Calculated properties

formula & space group & system & experiment & theory & result \\
\hline
Ca3GeO5 & P-43m, No. 215 & -1.5% biaxial strain in the (001) plane & - & HSEsol & calculated energy band gap 3.9 eV \\
CsBrF6 & R-3m, No. 166 & +1.5% uniaxial strain along [0001] & unstrained CsBrF6 (R-3): volume = 17.48 Å³/atom (diffraction) & PET-MAD-S 1.6+D3(BJ) (machine-learned potential) & V/N 18 Å^3/atom \\
TaRh5 & Cmmm & +0.5% biaxial strain in the (010) plane & - & r2SCAN & lattice parameter along the a axis 3.869 angstrom; lattice parameter b 11.45 angstrom; unit-cell parameter c 3.881 angstrom; mass density 13.44 g/cc; average nearest-neighbour interatomic distance 2.690 angstrom; shortest Rh–neighbor distance in the first coordination shell 2.684 angstrom \\
Rb2TeSeS4 & P1, No. 1 & +2.4% uniaxial strain along [001] & - & r²SCAN+D3(BJ)-ATM & V/N 31 Å^3/atom \\